First-principles data

1. Sc2UO6 (P42/mnm, No. 136): HSE06 theoretical band gap Eg 3.91 eV
2. Bi24O33(PO4)2 (P222): HSE06 theoretical band gap Eg 2.83 eV
3. Sr2Sn (Pnma, No. 62): HSE06+D3 theoretical band gap Eg 0.27 eV
4. rhombohedral BaTiO3 (R3m): HSE06 theoretical band gap Eg 3.96 eV [lab value: BaTiO3 (P4mm): band gap = 3.25 eV]
5. Y2Ru3Ga9 (Cmcm): r2SCAN theoretical band gap Eg 0.00 eV
6. Rb2GeS3 (C2/m): TASK theoretical band gap Eg 3.44 eV
7. Ti9SnO20 (C2/m, No. 12): HSE06 theoretical band gap Eg 3.44 eV
8. LiMgVO4 (Cmcm, No. 63): DD-r2SCANH theoretical band gap Eg 6.49 eV [lab value: band gap = 3.43 eV (powder, UV-Vis diffuse reflectance)]